First-principles data

Formula, Symmetry, System, measured, Theory, Volume per atom [Å^3/atom]
Pt2Al3, P63/mmc, at 6 GPa, -, DFT-LDA, 16
MoCd6, "Fm-3m, No. 225", -, -, r²SCAN, 21
C5H6O2, "P21/c, No. 14", at a pressure of 4.5 GPa, "C5H6O2 (P21/c) at ambient pressure: volume = 9.14 Å³/atom (163 K, diffraction)", BEEF-vdW, 8
WSeTe, "P-6m2, No. 187", -, -, r²SCAN+D3(BJ), 23
CaCu, "P63/mmc, No. 194", -, -, optPBE-vdW, 27
RhZn2Ga, "P21/m, No. 11", -, -, PET-MAD-S 1.6 (machine-learned potential), 14
PbCdTeSe, "P4/mmm, No. 123", -, -, PBEsol+D3(BJ), 27
CrCo3, "P63/mmc, No. 194", -, -, r²SCAN, 10
HfPtVS6, "P312, No. 149", -, -, r²SCAN+D3(BJ), 20
Cd3STe2, "Imm2, No. 44", (001) in-plane biaxial strain of -3%, -, Stillinger-Weber (force field), 30
Ag2ZnO4, "I41/a, No. 88", -, -, MACE-MPA-0 (machine-learned potential), 12
AgZnTe2, "Fdd2, No. 43", -, -, GGA-PBEsol, 29
CuMo8, "I4/mmm, No. 139", +1.5% [110] uniaxial strain, -, EAM (force field), 16
NbWMo4, Cmmm, -, -, HSE, 16
CsK2InBr4, "I4/mmm, No. 139", at a pressure of 4 GPa, -, HSE, 34
Sc4PtAu2Ga, "R-3m, No. 166", -, -, HSE, 19
Zr4TaN4, "I4/m, No. 87", (001) in-plane biaxial strain of +1%, -, PET-OMat-S (machine-learned potential), 13
In3BN4, "Imm2, No. 44", -, -, PET-MAD-S 1.6 (machine-learned potential), 13
YCo2Si2, "I4/mmm, No. 139", at a pressure of 10 GPa, -, GGA-PBEsol, 14
MgZnLa2In2, Immm, -, -, GGA-PBEsol, 26
Ba2PbWO6, "C2/m, No. 12", -, -, optB88-vdW, 17
La2YO2, "I4/mmm, No. 139", -, -, MACE-MPA-0 (machine-learned potential), 29
Cr2P2O7, "P21/c, No. 14", -, "Cr2P2O7 (C2/c): volume = 11.83 Å³/atom (140 K, diffraction)", GGA-PBEsol, 12
MgSc2Ni, P4/mmm, -, -, GGA-PBEsol, 19
ZrV2C, "Cmcm, No. 63", -, -, PET-OMat-S (machine-learned potential), 13
Ni2GeSi, "Pmc21, No. 26", +1.6% [100] uniaxial strain, -, PET-OMat-S (machine-learned potential), 13
PdPbBr6, "R-3m, No. 166", -, -, DFT-LDA, 28
Cu4SiGeTe6, Cm, -2.4% biaxial strain in the (100) plane, -, HSE, 26
Sr3Cd2SnGe, "C2/m, No. 12", -, -, PET-OMat-S (machine-learned potential), 33
K2SrCd2Te4, "C2/m, No. 12", (010) in-plane biaxial strain of -2.4%, -, GGA-PBEsol, 34
Li2ThAs2, "P-3m1, No. 164", -, -, r²SCAN+SOC, 22
PF3, "Ama2, No. 40", at a pressure of 8 GPa, -, rev-vdW-DF2, 12